When ordered SnS₀.₂₅Se₀.₂₅Te₀.₅ (R3̄m, no. 166) (at 1.5 GPa) is calculated with PBEsol, the volume is 27 Å³/atom. We ran LDA on ordered InSb₀.₇₅As₀.₂₅ (P3m1, no. 156) and found that its volume is 32 Å³/atom. Experiment gives Cs2S (Pnma) a volume of 39.93 Å³/atom (diffraction). We ran MS0 on caesium sulfide (Cs₂S) (Fm3̄m, no. 225) and found that its volume is 46 Å³/atom. We ran optPBE-vdW on Mo3 S5 Se3 Ti1 (P3m1, no. 156) and found that its volume is 20 Å³/atom. We ran MACE-MPA-0 (machine-learned potential) on Al1 H1 O3 Sr2 (I4mm, no. 107) and found that its volume is 13 Å³/atom. We ran r2SCAN on Na3Ag3Sb2 (R-3m) (+2% uniaxial strain along [0001]) and found that its volume is 26 Å³/atom. We ran PBEsol on ordered Mg₀.₅Zn₀.₅KF₃ (Fm3̄m, no. 225) and found that its volume is 13 Å³/atom. Experiment gives YAlO3 (P63/mmc) a volume of 12.34 Å³/atom (diffraction). We ran GAM on yttrium orthoaluminate (YAlO₃) (P3m1, no. 156) and found that its volume is 13 Å³/atom.